Relaxed structures from a DFT study of GaP (F-43m) with S on 6.25% of the P sites (1.5×10²¹ cm⁻³); periodic array of neutral dopants, at the undoped r2SCAN lattice

They can include metastable forms, forms that only their symmetry keeps from distorting, and reference structures, such as a clean host or a free molecule. Many lattices were held, and may come from another functional.

A doped cell (Ga16P15S), relaxed in r2SCAN on the undoped crystal's lattice:
{"group": "I-43m", "cell": {"a": 10.904}, "sites": [["Ga", "8c", 0.1295, 0.1295, 0.8705], ["Ga", "24g", 0.1246, 0.3751, 0.6249], ["P", "6b", 0, 0, 0.5], ["P", "24g", 0.001, 0.25, 0.25], ["S", "2a", 0, 0, 0]]}
